First-principles data

According to RS-DDH, Co substituting for Ni in Mg2NiO4 in Imma (1 in 8) has a computed width of the largest electronic gap close to EF of 2.028 eV, a computed E_LUMO − E_HOMO of 2.028 eV, a net spin magnetic moment per cell of 3 μB and a max. atomic spin moment ms of 2.421 μB.
At the LC-ωPBE level, CdZn2STe2 in C222, no. 21 shows a computed width of the largest electronic gap close to EF of 5.083 eV and a computed E_LUMO − E_HOMO of 5.083 eV.
According to AM05, RbKPb2As2 in P3m1, no. 156 has a computed width of the largest electronic gap close to EF of 0.480 eV and a computed E_LUMO − E_HOMO of 0.480 eV.
According to hybrid DFT (HSE06), Zn replacing Zr in cubic perovskite BaZrO3 (substitution level 1/8) (remark: doubtful: the moment doesn't fit the electron count, so bands are partly filled on this k-mesh) has a computed width of the largest electronic gap close to EF of 4.247 eV, a computed E_LUMO − E_HOMO of 0.000 eV, a net spin magnetic moment per cell of 0.750 μB and a max. atomic spin moment ms of 0.068 μB. Experiment gives undoped BaZrO3 (cubic perovskite, Pm-3m) a band gap of 4.74 eV (UV-visible transmittance).
At the PBE0 level, MgZn2SSe2 in I-4m2 shows a computed width of the largest electronic gap close to EF of 3.612 eV and a computed E_LUMO − E_HOMO of 3.612 eV.
According to r²SCAN0, Fr2NaTlF6 in Fm-3m, no. 225 has a computed width of the largest electronic gap close to EF of 6.656 eV and a computed E_LUMO − E_HOMO of 6.656 eV.
According to hybrid DFT (HSE06), InGa4As4Sb in Cm has a computed width of the largest electronic gap close to EF of 0.740 eV and a computed E_LUMO − E_HOMO of 0.740 eV.
At the hybrid DFT (HSE06) level, As replacing S in K2Na2SSe in P4mm, no. 99 (substitution level 1/4) shows a computed width of the largest electronic gap close to EF of 1.730 eV, a computed E_LUMO − E_HOMO of 0.000 eV and a net spin magnetic moment per cell of 1 μB.